We ran PBEsol on NaCaAs in P4/nmm and found that its density is 2.582 g/cm³, its mean distance to the nearest neighbour is 2.866 Å, its lattice constant a is 5.003 Å, its lattice constant c is 7.090 Å and its mean distance from the Ca site to its 4 nearest neighbours is 2.904 Å.
We ran PBEsol on purple plague (AuAl2) and found that its density is 7.704 g/cm³, its mean distance to the nearest neighbour is 2.599 Å, its lattice constant a is 6.003 Å and its mean distance from the Al site to its 4 nearest neighbours is 2.599 Å. When it is measured, the density is 7.5 g/cm³ (C1) and a = 5.996 Å (287 K, specimen composition Al1.95Au, X-ray diffraction).
When NbCu in P6_3/mmc is calculated with PBEsol, the density is 8.116 g/cm³, the mean distance to the nearest neighbour is 2.454 Å, the lattice constant a is 3.982 Å, the lattice constant c is 4.662 Å and the mean distance from the Nb site to its 6 nearest neighbours is 2.578 Å.
When γ-molybdenum monocarbide in P-6m2 is calculated with PBEsol, the density is 8.810 g/cm³, the mean distance to the nearest neighbour is 2.182 Å, the lattice constant a is 2.892 Å, the lattice constant c is 2.809 Å and the mean distance from the Mo site to its 6 nearest neighbours is 2.182 Å. Experiment gives it a density of 8.774 g/cm³ (WC type, 298 K, theoretical, from lattice constants) and a = 2.9 Å (γ, hexagonal).
We ran PBEsol on AlSb in F-43m (+1.5% uniaxial strain along [001]) and found that its density is 4.214 g/cm³, its mean distance to the nearest neighbour is 2.670 Å, its shortest distance from Al to its first shell of neighbours is 2.670 Å, its longest distance from Al to its first shell of neighbours is 2.670 Å and its mean transverse strain is -0.486 %. Measurements on unstrained AlSb (F-43m) find a density of 4.26 g/cm³ (300 K).
When B2 ruthenium monoaluminide is calculated with PBEsol, the density is 8.070 g/cm³, the mean distance to the nearest neighbour is 2.577 Å, the lattice constant a is 2.976 Å and the mean distance from the Al site to its 8 nearest neighbours is 2.577 Å. Experimentally, RuAl (Pm-3m) has a density of 7.87 g/cm³ (CsCl type (B2), theoretical density) and a = 2.992 Å (diffraction).
When rock-salt lanthanum monoselenide in Fm-3m (+0.5% (001) biaxial strain) is calculated with PBEsol, the density is 6.577 g/cm³, the mean distance to the nearest neighbour is 3.007 Å, the shortest distance from Se to its first shell of neighbours is 3.007 Å, the longest distance from Se to its first shell of neighbours is 3.025 Å and the strain normal to the (001) plane is -0.098 %.
We ran PBEsol on hexagonal yttrium(III) oxide in P-3m1 and found that its density is 5.660 g/cm³, its mean distance to the nearest neighbour is 2.257 Å, its lattice constant a is 3.637 Å, its lattice constant c is 5.783 Å and its mean distance from the Y site to its 7 nearest neighbours is 2.356 Å. In the lab, Y2O3 (Ia-3) shows a density of 5.01 g/cm³ (298 K).
We ran PBEsol on ordered Ga0.5In0.5N in R-3m and found that its density is 8.030 g/cm³, its mean distance to the nearest neighbour is 2.202 Å, its lattice constant a is 3.139 Å, its lattice constant c is 30.91 Å and its mean distance from the In site to its 6 nearest neighbours is 2.286 Å.
We ran PBEsol on ordered Ga0.75Al0.25N in I-42m and found that its density is 5.445 g/cm³, its mean distance to the nearest neighbour is 1.913 Å, its lattice constant a is 4.467 Å, its lattice constant c is 8.931 Å and its mean distance from the N site to its 4 nearest neighbours is 1.934 Å.
When L12 lanthanum tristannide in Pm-3m is calculated with PBEsol, the density is 7.761 g/cm³, the mean distance to the nearest neighbour is 3.346 Å, the lattice constant a is 4.731 Å and the mean distance from the Sn site to its 12 nearest neighbours is 3.346 Å. In the lab, LaSn3 (Pm-3m) shows a = 4.769 Å.
When TiWAl2 in P4/mmm is calculated with PBEsol, the density is 7.709 g/cm³, the mean distance to the nearest neighbour is 2.732 Å, the lattice constant a is 2.732 Å, the lattice constant c is 8.245 Å and the mean distance from the W site to its 12 nearest neighbours is 2.788 Å.
When InAlSi in F-43m is calculated with PBEsol, the density is 4.360 g/cm³, the mean distance to the nearest neighbour is 2.760 Å, the lattice constant a is 6.373 Å and the mean distance from the In site to its 4 nearest neighbours is 2.760 Å.
We ran PBEsol on RhCu in Pmmn and found that its density is 10.94 g/cm³, its mean distance to the nearest neighbour is 2.564 Å, its lattice constant a is 2.650 Å, its lattice constant b is 3.669 Å, its lattice constant c is 5.195 Å and its mean distance from the Rh site to its 12 nearest neighbours is 2.619 Å.
When MoTaCN in P4/mmm is calculated with PBEsol, the density is 12.06 g/cm³, the mean distance to the nearest neighbour is 2.158 Å, the lattice constant a is 3.109 Å, the lattice constant c is 4.317 Å and the mean distance from the Mo site to its 6 nearest neighbours is 2.185 Å.
We ran PBEsol on K4IF3 in Pm-3m and found that its density is 2.512 g/cm³, its mean distance to the nearest neighbour is 3.041 Å, its lattice constant a is 6.082 Å, its mean distance from I to its 6 nearest neighbours is 3.041 Å and its mean distance from F to its 6 nearest neighbours is 3.041 Å.
When Ba3CdO4 in Pm-3m is calculated with PBEsol, the density is 6.430 g/cm³, the mean distance to the nearest neighbour is 2.668 Å, the lattice constant a is 5.336 Å, the mean distance from Cd to its 6 nearest neighbours is 2.668 Å and the mean distance from Ba to its 6 nearest neighbours is 2.668 Å.
We ran PBEsol on Mg3Lu2Sc in P-3m1 and found that its density is 5.365 g/cm³, its mean distance to the nearest neighbour is 3.134 Å, its lattice constant a is 5.144 Å, its lattice constant c is 6.319 Å, its mean distance from Lu to its 8 nearest neighbours is 3.157 Å and its mean distance from Sc to its 8 nearest neighbours is 3.146 Å.
When ordered Cs0.25Rb0.75I in Pm-3m is calculated with PBEsol, the density is 3.671 g/cm³, the mean distance to the nearest neighbour is 3.701 Å, the lattice constant a is 7.403 Å, the mean distance from Rb to its 6 nearest neighbours is 3.701 Å and the mean distance from Cs to its 6 nearest neighbours is 3.701 Å.
We ran PBEsol on TaWAl6 in Cmmm and found that its density is 7.187 g/cm³, its mean distance to the nearest neighbour is 2.693 Å, its lattice constant a is 5.388 Å, its lattice constant b is 8.375 Å, its lattice constant c is 5.394 Å and its mean distance from the Ta site to its 12 nearest neighbours is 2.787 Å.
When MgAgSb (magnesium silver antimonide) in F-43m is calculated with PBEsol, the density is 6.223 g/cm³, the mean distance to the nearest neighbour is 2.802 Å, the lattice constant a is 6.472 Å and the mean distance from the Ag site to its 8 nearest neighbours is 2.802 Å.
When ZrAgCuAl in P4mm is calculated with PBEsol, the density is 7.451 g/cm³, the mean distance to the nearest neighbour is 2.665 Å, the lattice constant a is 3.049 Å, the lattice constant c is 6.943 Å and the mean distance from the Zr site to its 12 nearest neighbours is 2.984 Å.
When half-Heusler MgAuSn in F-43m is calculated with PBEsol, the density is 8.550 g/cm³, the mean distance to the nearest neighbour is 2.778 Å, the lattice constant a is 6.416 Å and the mean distance from the Mg site to its 4 nearest neighbours is 2.778 Å. Measurements on it find a = 6.41 Å (diffraction).
When Na (elemental sodium) in Fm-3m is calculated with PBEsol, the density is 1.051 g/cm³, the mean distance to the nearest neighbour is 3.718 Å, the lattice constant a is 5.257 Å and the shortest distance from Na to another atom is 3.718 Å. In the lab, it shows a = 5.339 Å (fcc, 78 K, induced by plastic deformation at -253 C). In the lab, Na (Im-3m) shows a density of 971 kg/m³ (293 K).